Calculated properties

Compound & Symmetry & expt. & Theory & Remark & Result \\
\hline
La3CuN3 & P4/mmm & - & r²SCAN & - & ΔEf -1.29 eV/atom \\
Zr4RhCu & Cmmm & - & r2SCAN+rVV10 & - & N(E) within ~0.2 eV of EF 0.524 states/eV per atom \\
lithium chromium oxide (LiCrO2) & Cmcm & - & GGA-PBEsol & - & ΔEf -2.07 eV/atom \\
BaAgAl3 & I4mm & - & GGA-PBEsol & - & bulk elastic modulus 60 GPa \\
Cd3Ag & Cmmm & - & HISS & without LO-TO splitting & highest-frequency Γ mode without LO–TO splitting 150 cm⁻¹ \\
TaNbWSi6 & Fmm2 & - & LDA & - & ΔEf -0.49 eV/atom \\
In2GaAlAs4 & Cm & - & r2SCAN+D3(BJ) & doubtful: it includes the strain energy of another functional's geometry & ΔEf -0.41 eV/atom \\
Ni2In-type dicobalt germanide & - & - & HSE12 & - & volume per atom 11.1 Å^3/atom \\
antimony sulfide (Sb2S3) & Pmn21 & Sb2S3 (Pnma): volume = 24.22 Å³/atom (128 K, diffraction) & PET-MAD-S 1.6+D3(BJ) (machine-learned potential) & - & volume per atom 29.3 Å^3/atom \\
Li3TaSSe3 & R3m & - & r²SCAN & - & static relative permittivity 4.0 \\
BaIn4Bi2 & C2/m & - & r²SCAN & - & ΔEf -0.30 eV/atom \\
Mg2ZnSSeTe & C2 & - & GGA-PBEsol & - & Voigt–Reuss–Hill shear modulus 17.75 GPa; Young's modulus E in the Hill approximation 47.64 GPa; ω_max(Γ) of the simulation cell 325.4 cm⁻¹; formation energy referenced to the Imm2 phases of Mg3SSeTe and Zn3SSeTe -2.291 meV per atom; Poisson's ratio (Hill) 0.342; polycrystalline longitudinal elastic wave velocity vl 4.400 km s⁻¹ \\
Nb3CrC4 & Pm-3m & - & SevenNet-0 (machine-learned potential) & - & bulk elastic modulus 311 GPa \\
MgAgSe2O6 & C2/m & - & SevenNet-l3i5 (machine-learned potential) & - & volume per atom 15.8 Å^3/atom \\
PtNi2 & Cmcm & - & PET-OMat-S (machine-learned potential) & without LO-TO splitting & highest-frequency Γ mode without LO–TO splitting 243 cm⁻¹ \\
MgCdZnS3 & Cm & - & GGA-PBEsol & - & polycrystalline shear wave velocity 2.414 km s⁻¹; Debye characteristic temperature from elastic data 288.1 K \\